CoCO3 (cobalt carbonate) in R-3c, (01-18)-oriented surface, top layer O, then CoCO, from the bulk band edges by r2SCAN+U -> ionization energy 6.90 eV
BaRuO4(0 1 0) surface in P2_1/c, top layer half a layer of O, then O, BaRuO, O, O, BaRuO, O, 2 O and O, from the bulk band edges by r²SCAN -> ionization energy 5.21 eV
SrIrTeO6(0001) surface in P312, top layer half a layer of IrTe, then 3 O, from the bulk band edges by HSE06 -> ionization energy 6.14 eV
Tl2Se3 (thallium(III) selenide) in C2/c, (0 0 1)-oriented surface, top layer Se, then Tl, from the bulk band edges by HSE06 -> ionization energy 4.55 eV
Y3Au3Sb4 in I-43d, (100) surface, ending in YAu over 2 Sb, from the bulk band edges by HSE06 -> ionization energy 5.07 eV
beta-BaZn2P2(1 0 3) surface, top layer Zn, then P, from the bulk band edges by HSE06 -> ionization energy 3.98 eV; vs measured: BaZn2P2 (I4/mmm): ionisation energy = 4.9 eV (powder, photoelectron yield spectroscopy)
Zr3Pd4Bi2Sb2(1 0 1) surface in I-42m, top layer half a layer of Bi, then Pd, from the bulk band edges by r²SCAN -> ionization energy 4.34 eV
LiCaSb(0 0 1) surface in Pnma, top layer Li, then Sb, from the bulk band edges by HSE06 -> ionization energy 2.86 eV